First-principles data

Within GGA-PBE, K2PtC2 [P-3m1] is found to have a crystallographic density Dx of 4.013 g cm⁻³, an average nearest-neighbor distance ⟨dNN⟩ of 2.129 Å, a cell length a of 5.216 Å, a lattice parameter c of 5.221 Å and a mean K-site bond distance (CN = 9) of 3.304 Å. Experiment gives it a = 5.094, c = 5.227 Å (4 K, neutron powder diffraction).
W3MoSe4Te4 [P3m1] (-3% isotropic strain within the (0001) plane) was studied in GGA-PBE, where its calculated band gap Eg equals 0.52 eV.
Bi2RuAlO6 [Fm-3m] was studied in GGA-PBEsol, where its crystallographic density Dx equals 9.389 g cm⁻³, its average nearest-neighbor distance ⟨dNN⟩ equals 2.052 Å, its cell length a equals 7.687 Å and its mean Ru-site bond distance (CN = 6) equals 1.969 Å.
Within GGA-PBE, SnSi2O6 [C2] (under uniaxial strain of +1% in the [100] direction, other dimensions fixed) is found to have an average nearest-neighbor distance ⟨dNN⟩ of 1.669 Å, a min. Si–1NN distance of 1.630 Å and a distance from Si to its farthest first-shell neighbor of 1.641 Å.
Co2Ni2SiGe [P3m1] (at 2.5 GPa) was studied in GGA-PBE, where its N(E) within ~0.2 eV of EF equals 0.760 states/eV per atom and its highest spin magnetic moment among all atomic sites equals 0.001 μ_B.
Within MACE-MPA-0 (machine-learned potential), Pb2HfNbO6 [P4/mmm] is found to have a V/N of 14.1 A^3/atom.
Within LDA, MnCoNi2 [Pmmm] is found to have a N(E) within ~0.4 eV of EF of 1.382 states/eV per atom and a highest spin magnetic moment among all atomic sites of 2.692 μ_B.
Pb3STe2 [I4/mmm] (-1.6% isotropic strain within the (001) plane) was studied in HSE03, where its calculated band gap Eg equals 0.43 eV.